Computed values

LaCu2Al [R-3m, #166] | DFT-PBEsol | elastic stiffness c13 56.36 GPa | elastic stiffness c33 91.16 GPa | elastic stiffness c44 20.45 GPa | ν (Hill average) 0.329 | polycrystalline longitudinal sound velocity 4.342 km/s | isotropic aggregate VS 2.192 km/s
Ba4N2FBr [R-3m] | DFT-HSE06 | elastic stiffness c13 28.20 GPa | elastic stiffness c33 75.04 GPa | elastic stiffness c44 19.67 GPa | ν (Hill average) 0.298 | polycrystalline longitudinal sound velocity 3.675 km/s | isotropic aggregate VS 1.970 km/s
Al5PSb4 [I-4] | DFT-PBEsol | elastic stiffness c13 44.76 GPa | elastic stiffness c33 88.22 GPa | elastic stiffness c44 40.19 GPa | ν (Hill average) 0.275 | empirical Vickers hardness estimate 4.736 GPa | polycrystalline longitudinal sound velocity 5.039 km/s
MoMnAl [I4mm, #107] | DFT-PBEsol | elastic stiffness c13 159.2 GPa | elastic stiffness c33 288.6 GPa | elastic stiffness c44 130.1 GPa | ν (Hill average) 0.262 | polycrystalline longitudinal sound velocity 7.024 km/s | isotropic aggregate VS 3.989 km/s
YSc2In3N6 [P3m1, #156] | DFT-PBEsol | elastic stiffness c13 98.27 GPa | elastic stiffness c33 349.1 GPa | elastic stiffness c44 90.51 GPa | ν (Hill average) 0.258 | polycrystalline longitudinal sound velocity 6.974 km/s | isotropic aggregate VS 3.981 km/s
LaHfIr2 [P4/mmm, #123] | HISS | elastic stiffness c13 104.2 GPa | elastic stiffness c33 338.9 GPa | elastic stiffness c44 51.28 GPa | ν (Hill average) 0.304 | polycrystalline longitudinal sound velocity 4.157 km/s | isotropic aggregate VS 2.204 km/s
HfInSe2 [R-3m, #166] | DFT-PBEsol | elastic stiffness c13 8.54 GPa | elastic stiffness c33 88.47 GPa | elastic stiffness c44 0.90 GPa | orientationally averaged unscreened plasma frequency 4.286 eV | in-plane Drude plasma frequency 4.955 eV | Drude ħω_p (c-axis component) 2.448 eV
SnGeTiO6 [P312, #149] | DFT-PBEsol | elastic stiffness c13 142.0 GPa | elastic stiffness c33 280.5 GPa | elastic stiffness c44 113.9 GPa | ν (Hill average) 0.284 | polycrystalline longitudinal sound velocity 7.690 km/s | isotropic aggregate VS 4.221 km/s
MgLaAgP2 [P3m1, #156] | DFT (LDA) | elastic stiffness c13 53.84 GPa | elastic stiffness c33 142.5 GPa | elastic stiffness c44 42.12 GPa | ν (Hill average) 0.268 | polycrystalline longitudinal sound velocity 5.286 km/s | isotropic aggregate VS 2.974 km/s
Zr2TiSn [P4/mmm, #123] | DFT-PBEsol | elastic stiffness c13 110.4 GPa | elastic stiffness c33 148.0 GPa | elastic stiffness c44 77.79 GPa | orientationally averaged unscreened plasma frequency 3.606 eV | in-plane Drude plasma frequency 3.516 eV | Drude ħω_p (c-axis component) 3.779 eV
MgZn5Se2Te4 [P3m1, #156] | DFT-PBEsol | elastic stiffness c13 29.81 GPa | elastic stiffness c33 96.08 GPa | elastic stiffness c44 17.11 GPa | ν (Hill average) 0.315 | polycrystalline longitudinal sound velocity 3.891 km/s | isotropic aggregate VS 2.023 km/s
WMo2Cr [P4/mmm, #123] | DFT-PBEsol | elastic stiffness c13 184.0 GPa | elastic stiffness c33 502.3 GPa | elastic stiffness c44 99.92 GPa | ν (Hill average) 0.311 | polycrystalline longitudinal sound velocity 6.069 km/s | isotropic aggregate VS 3.176 km/s
Al5P4As [I-4m2, #119] | DFT-PBEsol | elastic stiffness c13 63.82 GPa | elastic stiffness c33 122.9 GPa | elastic stiffness c44 57.64 GPa | ν (Hill average) 0.275 | empirical Vickers hardness estimate 6.709 GPa | polycrystalline longitudinal sound velocity 7.353 km/s
Au2AgSi [R-3m, #166] | DFT-PBEsol | elastic stiffness c13 129.9 GPa | elastic stiffness c33 204.3 GPa | elastic stiffness c44 37.96 GPa | orientationally averaged unscreened plasma frequency 7.101 eV | in-plane Drude plasma frequency 7.111 eV | Drude ħω_p (c-axis component) 7.081 eV
SiBiTe3 [R-3] | rVV10 | elastic stiffness c13 15.82 GPa | elastic stiffness c33 29.79 GPa | elastic stiffness c44 12.49 GPa | ν (Hill average) 0.279
SrCO3 [R3m, #160] | HSE12s | elastic stiffness c13 30.92 GPa | elastic stiffness c33 57.69 GPa | elastic stiffness c44 24.24 GPa | ν (Hill average) 0.258 | polycrystalline longitudinal sound velocity 5.149 km/s | isotropic aggregate VS 2.942 km/s; vs observed: SrCO3 (Pnma): longitudinal speed of sound 5.3 km/s (isotropic average from Brillouin elastic constants), transverse speed of sound 2.8 km/s (isotropic average from Brillouin elastic constants)
Ir2ZnAl [P4/mmm, #123] | rev-vdW-DF2 | elastic stiffness c13 165.2 GPa | elastic stiffness c33 329.2 GPa | elastic stiffness c44 128.6 GPa | ν (Hill average) 0.288 | polycrystalline longitudinal sound velocity 5.057 km/s | isotropic aggregate VS 2.760 km/s
IrPt2Pd [P4/mmm, #123] | DFT-PBEsol | elastic stiffness c13 236.7 GPa | elastic stiffness c33 360.1 GPa | elastic stiffness c44 120.7 GPa | ν (Hill average) 0.350 | polycrystalline longitudinal sound velocity 4.570 km/s | isotropic aggregate VS 2.198 km/s
CdAt2 [R-3m, #166] | rVV10 | elastic stiffness c13 11.86 GPa | elastic stiffness c33 27.46 GPa | elastic stiffness c44 6.08 GPa | ν (Hill average) 0.315
Ba3Cd3SbAs2H3 [R3, #146] | HSEsol | elastic stiffness c13 23.90 GPa | elastic stiffness c33 50.13 GPa | elastic stiffness c44 33.89 GPa | ν (Hill average) 0.228 | polycrystalline longitudinal sound velocity 3.726 km/s | isotropic aggregate VS 2.212 km/s
ScAgSSe [R3m] | DFT-PBEsol | elastic stiffness c13 61.21 GPa | elastic stiffness c33 146.8 GPa | elastic stiffness c44 13.09 GPa | ν (Hill average) 0.373 | polycrystalline longitudinal sound velocity 4.450 km/s | isotropic aggregate VS 2.005 km/s
HgCd2Zn3Te6 [P3m1] | DFT-PBEsol | elastic stiffness c13 29.39 GPa | elastic stiffness c33 82.32 GPa | elastic stiffness c44 15.31 GPa | ν (Hill average) 0.326 | polycrystalline longitudinal sound velocity 3.328 km/s | isotropic aggregate VS 1.691 km/s
Sc2Ga [I4/mmm, #139] | DFT-PBEsol | elastic stiffness c13 62.16 GPa | elastic stiffness c33 105.8 GPa | elastic stiffness c44 73.12 GPa | orientationally averaged unscreened plasma frequency 3.185 eV | in-plane Drude plasma frequency 3.562 eV | Drude ħω_p (c-axis component) 2.248 eV
InGa3AlP5 [R3m, #160] | DFT-PBEsol | elastic stiffness c13 41.37 GPa | elastic stiffness c33 163.4 GPa | elastic stiffness c44 40.09 GPa | ν (Hill average) 0.261 | empirical Vickers hardness estimate 6.899 GPa | polycrystalline longitudinal sound velocity 5.972 km/s
Y2BiTe [R-3m] | DFT-PBEsol | elastic stiffness c13 50.79 GPa | elastic stiffness c33 87.74 GPa | elastic stiffness c44 54.00 GPa | ν (Hill average) 0.277 | polycrystalline longitudinal sound velocity 3.842 km/s | isotropic aggregate VS 2.135 km/s
RbK2TeH [P4/mmm, #123] | DFT-PBEsol | elastic stiffness c13 5.12 GPa | elastic stiffness c33 36.85 GPa | elastic stiffness c44 9.11 GPa | ν (Hill average) 0.205 | polycrystalline longitudinal sound velocity 3.194 km/s | isotropic aggregate VS 1.946 km/s
Bi2Pd [I4/mmm, #139] | DFT-r2SCAN | elastic stiffness c13 39.80 GPa | elastic stiffness c33 60.89 GPa | elastic stiffness c44 9.33 GPa | ν (Hill average) 0.383 | polycrystalline longitudinal sound velocity 2.524 km/s | isotropic aggregate VS 1.098 km/s
GeHfO3 [R3m, #160] | DFT-PBEsol | elastic stiffness c13 84.72 GPa | elastic stiffness c33 128.0 GPa | elastic stiffness c44 44.31 GPa | ν (Hill average) 0.332 | polycrystalline longitudinal sound velocity 5.179 km/s | isotropic aggregate VS 2.598 km/s
Cu2WBr6 [R-3] | r2SCAN+rVV10 | elastic stiffness c13 8.60 GPa | elastic stiffness c33 33.95 GPa | elastic stiffness c44 6.83 GPa | largest on-site spin moment 1.611 Bohr magnetons | ν (Hill average) 0.311
TaIr2Cu [P4/mmm, #123] | DFT-PBEsol | elastic stiffness c13 240.8 GPa | elastic stiffness c33 423.9 GPa | elastic stiffness c44 157.1 GPa | orientationally averaged unscreened plasma frequency 3.564 eV | in-plane Drude plasma frequency 3.696 eV | Drude ħω_p (c-axis component) 3.284 eV
TiSnS4 [I-4, #82] | DFT-PBEsol | elastic stiffness c13 15.38 GPa | elastic stiffness c33 35.92 GPa | elastic stiffness c44 13.79 GPa | ν (Hill average) 0.228 | polycrystalline longitudinal sound velocity 2.916 km/s | isotropic aggregate VS 1.731 km/s
Ag3Al [P-6m2, #187] | DFT-r2SCAN | elastic stiffness c13 76.92 GPa | elastic stiffness c33 178.3 GPa | elastic stiffness c44 33.33 GPa | ν (Hill average) 0.343 | polycrystalline longitudinal sound velocity 4.234 km/s | isotropic aggregate VS 2.070 km/s